DFT results

1. Al2ScIn3N6 (space group C2): rSCAN orientationally averaged effective hole mass (harmonic average) 0.596 m0
2. CuInCl4 (space group #166): PBE+D3(BJ) computed minimum vertical band gap 0.912 eV
3. TiSi2O6 (space group C222), P2 order with 67% unlike pairs: SevenNet-l3i5 (machine-learned potential) volume 16.0 Å3/atom
4. chalcopyrite AgGaS2 (space group #122), started as I-42d: PBE+D3(BJ) computed electronic band gap 1.11 eV [expt.: band gap 2.63 eV (chalcopyrite, direct)]
5. NbCoCu (space group #74), +2.4% uniaxial strain along [001]: PBEsol (remark: doubtful) net spin moment 0.03 μ_B/atom
6. Nb2HfO6 (space group #136): PET-OMat-S (machine-learned potential) compression modulus 212 GPa
7. CoPd (space group #12), +0.5% biaxial strain in the (100) plane: PET-OMat-S (machine-learned potential) volume 13.4 Å3/atom
8. ZrSi3O8 (space group #143), +0.8% uniaxial strain along [0001]: r²SCAN strain-induced change in total energy 0.442 meV atom⁻¹, tension-positive uniaxial stress 1.164 GPa
9. TaNb3P4 (space group #5), +1.5% biaxial strain in the (001) plane: r2SCAN+D3(BJ)-ATM strain-induced change in total energy 9.916 meV atom⁻¹, average of the two in-plane principal stresses (tension taken as positive) 6.514 GPa
10. AlB2 (space group #191), +2.25% biaxial strain in the (10-10) plane, other dimensions held: rSCAN computed electronic band gap 0.00 eV
11. Co2NiBi6O18 (space group P321): PBE+U maximum local spin moment 1.740 μB
12. CaGaAl2As (space group #156), -3% uniaxial strain along [0001]: revTPSS density of states within about 0.2 eV of the Fermi energy 0.231 states/eV per atom
13. ScN (space group P63/mmc): SevenNet-l3i5 (machine-learned potential) relative energy (rocksalt phase = 0) 313.1 meV atom⁻¹
14. Ge5HfN8 (space group #82): PBE computed minimum vertical band gap 1.161 eV
15. ZrScAuGa (space group #216): PBEsol computed electronic band gap 0.00 eV
16. InAlSb2 (space group #156), -1% uniaxial strain along [11-20]: r²SCAN (remark: without LO-TO splitting) maximum zone-center phonon frequency (no LO-TO splitting) 310 cm⁻¹
17. RuIr2Co (space group #12): MACE-MPA-0 (machine-learned potential) (remark: without LO-TO splitting) maximum zone-center phonon frequency (no LO-TO splitting) 199 cm⁻¹
18. RuMnPtNi (space group #47): SevenNet-0 (machine-learned potential) minimum optical phonon frequency ω_min at the Γ point (imaginary modes negative) 63.12 cm⁻¹
19. LaPd2Si2 (space group #139), +1.5% biaxial strain in the (001) plane, other dimensions held: CHGNet 0.3.0 (machine-learned potential) strain-induced change in total energy 6.018 meV atom⁻¹, average of the two in-plane principal stresses (tension taken as positive) 3.622 GPa
20. WTiNb2O8 (space group #6): PBEsol volume 11.2 Å3/atom
21. CdAl2O4 (space group #82), at 4 GPa: PBEsol a-axis length 4.789 angstrom, lattice constant c 7.842 angstrom, ρ 4.253 g/cc, mean distance to the closest neighbouring atom 1.814 angstrom
22. TiPtS4 (space group #10): PBE+D3(BJ) (remark: doubtful: the gap is so narrow that the bands may be inverted) conduction-band effective mass 0.41 m0
23. SnSi3CGe3 (space group #8), +1.5% biaxial strain in the (001) plane: PBEsol strain-induced change in total energy 4.646 meV atom⁻¹, average of the two in-plane principal stresses (tension taken as positive) 2.534 GPa
24. Sb2SSeTe, sheet, +4.5% biaxial strain in its plane: MACE-MPA-0 (machine-learned potential) strain-induced change in total energy 23.83 meV atom⁻¹, average in-plane stress σ2D (+ tensile, − compressive) 2.679 N/m
25. YNiFeO4 (space group #2): PBE+U computed lowest unoccupied minus highest occupied band energy on the Brillouin-zone sampling grid (can exceed the band gap, 0 if smaller than 0.1 eV) 2.58 eV
26. HfRuN2 (space group P-3m1): PBE electronic density of states at the Fermi level N(EF) 0.719 states/eV per atom, mean Fermi velocity ⟨vF⟩ 2.047 10⁵ m/s
27. PbZrO3 (space group #99): SevenNet-l3i5 (machine-learned potential) volume 15.2 Å3/atom [expt.: PbZrO3 (Pbam): volume 14.27 Å³/atom (100 K, diffraction)]
28. PtPdTe4 (space group #14), +2.4% uniaxial strain along [001]: r²SCAN strain-induced change in total energy 2.781 meV atom⁻¹, tension-positive uniaxial stress 1.441 GPa
29. Sn2SSe3 (space group P3m1): LDA ΔHf -0.38 eV per atom
30. Ga8Te3Se3S2 (space group #8), +3% uniaxial strain along [010]: SevenNet-0+D3(BJ) (machine-learned potential) volume 26.3 Å3/atom
31. h-BN (space group P63/mmc), +2.4% biaxial strain in the (0001) plane, other dimensions held: r²SCAN conduction-band effective mass 0.54 m0
32. PtPdSi2 (space group #31), +2.4% uniaxial strain along [100]: SevenNet-0 (machine-learned potential) volume 15.3 Å3/atom